DFT results

Compound, Space group, Case, Theory, Result, measured
orthorhombic PdPS, Pbcn, -, HSE06+D3, calculated minimum direct energy gap 2.165 eV, band gap 1.45 eV
Pb2CdSSe2, I4mm, "(110) surface, 11.9 Å film", DFT-LDA, calculated minimum direct energy gap 1.012 eV, -
PbClI, P3m1, "sheet, 1 layer", HSE12, calculated minimum direct energy gap 4.311 eV, -
tetragonal MgSnN2, I-42d, "(110)-oriented surface, film thickness 8.5 Å", HSE06 hybrid DFT, calculated minimum direct energy gap 1.835 eV, "bulk MgSnN2 (alloy, Fm-3m): band gap 2.3 eV"
tetragonal CaAgAsO4, I-4, "(100)-oriented surface, film thickness 13.9 Å", rMS-RPBEl, calculated minimum direct energy gap 1.929 eV, -
rhombohedral Ga2AlBAs4, R3m, "(11-20)-oriented surface, film thickness 7.7 Å", DFT (PBEsol), calculated minimum direct energy gap 1.131 eV, -
trigonal P2WO8, P-3m1, "two-dimensional crystal, 1L nanosheet", DFT (PBEsol), calculated minimum direct energy gap 1.627 eV, -
tetragonal Na2PdH4, I4/mmm, -, HISS, calculated minimum direct energy gap 3.999 eV, -
monoclinic Mg5CdS6, C2/m, "(010)-oriented surface, film thickness 11.1 Å", WC, calculated minimum direct energy gap 1.538 eV, -
Cd2ZnSe3, P3m1, "(11-20) surface, 6.3 Å film", DFT (PBEsol), calculated minimum direct energy gap 1.592 eV, "bulk Cd2ZnSe3 (alloy, P63mc): band gap 1.99 eV (295 K, photoluminescence)"
Mg3ZnO4, Cm, "(010) surface, 6.6 Å film", HSE06 hybrid DFT, calculated minimum direct energy gap 4.107 eV, -
ZrGe2O6, P-31m, "(10-11) surface, 12.4 Å film", HSE06 hybrid DFT, calculated minimum direct energy gap 5.093 eV, -
rhombohedral BeCd4SSe4, R3m, -, HSE06 hybrid DFT, calculated minimum direct energy gap 1.761 eV, -
monoclinic CsSbF4, C2, "(100)-oriented surface, film thickness 11.3 Å", HSE03, calculated minimum direct energy gap 5.497 eV, -
monoclinic USeO5, P21/m, "two-dimensional crystal, 1L nanosheet", HSE06+D3(BJ), calculated minimum direct energy gap 4.437 eV; hole effective mass m_h* harmonically averaged over directions 2.501 m₀, -
monoclinic Rb2TeO2F4, C2/m, "(110)-oriented surface, film thickness 20.7 Å", HSE06 hybrid DFT, calculated minimum direct energy gap 5.206 eV, -
K4ZnSb2, R-3m, -, r2SCAN+rVV10, calculated minimum direct energy gap 1.324 eV, -
Re2SSe2Te, P-1, "sheet, 1 layer", GW (G0W0 from r2SCAN), calculated minimum direct energy gap 2.303 eV, -
tetragonal SrGeN2, I-42d, "(110)-oriented surface, film thickness 6.0 Å", DFT (PBEsol), calculated minimum direct energy gap 1.548 eV, -
HfZrS4, C2/m, "sheet, 2 layers", r2SCAN+D3(BJ), calculated minimum direct energy gap 1.479 eV, -
rhombohedral InAl3PAs3, R3m, "(11-20)-oriented surface, film thickness 10.1 Å", HSE06 hybrid DFT, calculated minimum direct energy gap 1.879 eV, -
CsMgBi, P4/nmm, "(100) surface, 5.0 Å film", HSE06 hybrid DFT, calculated minimum direct energy gap 1.342 eV, -
orthorhombic YTaO4, Pmn21, -, DFT (PBEsol), calculated minimum direct energy gap 3.241 eV, "YTaO4 (C2/c): optical gap 5.0 eV (single crystal, absorption edge from Tauc plots of polarized transmittance)"
alpha-AgVO3, -, "(001)-oriented surface, film thickness 7.9 Å", HISS, calculated minimum direct energy gap 3.796 eV, -
orthorhombic La2STe2, Cmc21, -, rev-vdW-DF2, calculated minimum direct energy gap 1.201 eV, -
orthorhombic Ba2SeTe, Pmmn, "(100)-oriented surface, film thickness 11.9 Å", BLYP, calculated minimum direct energy gap 1.431 eV, -
ZrSn3Se8, P2/m, "sheet, 2 layers", HSE06+D3, calculated minimum direct energy gap 0.945 eV, -
monoclinic RhTeBr, C2/m, -, HISS+SOC, calculated minimum direct energy gap 1.934 eV; hole effective mass m_h* harmonically averaged over directions 1.523 m₀, -
monoclinic W2SeTe3, Cm, -, HSE06 hybrid DFT, calculated minimum direct energy gap 1.427 eV, -
corundum-type In2O3, R-3c, -, HSE06 hybrid DFT, calculated minimum direct energy gap 2.781 eV, "In2O3 (cubic, Ia-3): band gap 2.8 eV"
TlPO3, P21/c, "(001) surface, 6.0 Å film", HSE06 hybrid DFT, calculated minimum direct energy gap 5.286 eV, -
orthorhombic Cs2PdS2, Immm, "(010)-oriented surface, film thickness 7.4 Å", mTASK, calculated minimum direct energy gap 2.191 eV, -